DFT results

At the GGA-PBE level, L12 Pd3Au (#221) shows a Voigt–Reuss–Hill shear modulus of 47.27 GPa, a polycrystalline Young's modulus (Hill) of 129.3 GPa, a ΔH_mix from the Fm-3m end members Pd and Au of -56.75 meV per atom, a Hill-averaged Poisson ratio of 0.368, a longitudinal wave velocity of the polycrystalline aggregate of 4.101 km/s and a S-wave velocity of the polycrystalline material of 1.877 km/s.
At the optB86b-vdW level, Nb2CO2Se (#4) shows a computed ε(lowest unoccupied) − ε(highest occupied) of 0.037 eV.
According to DFT-LDA, a thin (10-10)-oriented layer of indium phosphide (~10 Å thick, outermost P replaced by As) (remark: doubtful) has a density of electronic states g(E) within roughly 0.2 eV on either side of the Fermi level of 0.441 states/eV per atom.
At the GGA-PBEsol level, a neutral Zr monovacancy (V_Zr) in ZrTiNbN3 (#44) (simulation box of 30 atoms) shows a density of electronic states g(E) within roughly 0.4 eV on either side of the Fermi level of 0.364 states/eV per atom.
At the r²SCAN level, the (010) lead sesquioxide surface (#14) (t_film = 8.6 Å) (remark: doubtful: it includes the strain energy of another functional's geometry) shows a surface energy σ of 0.8 J/m2.
At the GGA-PBEsol level, Mg2LaTe3F (P-6m2) (under +1.6% of biaxial strain in the (0001) plane (on the ordered crystal's own axes)) shows a cell parameter a of 4.290 Å and a cell parameter along the c axis of 11.10 Å.
According to WC, the (10-10) surface of Na2LiF3 (P-3m1) (8.2 Å film) has an ionization energy of 6.4 eV.
At the GGA-PBE level, the (100) surface of ZnSO4 (I-4) (10.0 Å film) shows a surface energy σ of 0.4 J/m2.
According to WC, GeCrTe3 (#148) has a total magnetic moment per atom of 0.6 Bohr magnetons per atom. Experimentally, GeCrTe3 (R-3) has a net moment of 0.6 μB/atom (roughly, at 2 K, by SQUID magnetometry, on a single crystal).
According to r²SCAN, LiCoF4 (#14) (remark: not the ground state) has a cell parameter a of 5.409 Å, a lattice parameter b of 4.685 Å, a cell parameter along the c axis of 5.536 Å, a ρ_calc of 3.687 g/cm^3, a mean nearest-neighbour (NN) spacing of 1.897 Å and a conventional unit cell angle β of 114.4 degrees. As measured, it has a = 5.435, b = 4.653, c = 5.539 Å (170 K, neutron powder diffraction, on the paper's own axes).
At the GGA-PBE level, Heusler Ni2MnSn shows a cell volume per atom of 14 Å^3/atom. When it is measured, the volume is 13.91 Å³/atom (diffraction).
According to GLLB-SC, the (110) zinc-blende ZnS surface (t_film = 15.1 Å) has a computed Eg^dir of 4.054 eV. When bulk ZnS (zincblende, F-43m) is measured, the band gap is 3.54 eV (300 K, direct).
According to HSE06@PBE, the (010) wurtzite-derived zinc silicon nitride surface (t_film = 6.3 Å) has an electron affinity (EA) of 3.4 eV.
At the GGA-PBEsol level, Al2Ga2P3As (Cm) shows a low-frequency dielectric constant of 12.
According to MACE-MPA-0 (machine-learned potential), the (11-20) ordered GaP0.5Sb0.5 surface (#156) (t_film = 8.3 Å) has a surface energy σ of 0.4 J/m2.
According to HSE, the (001) diamond-cubic germanium surface (#227) (5.8 Å thick hydrogen-passivated film) has a computed energy gap of 2.5 eV.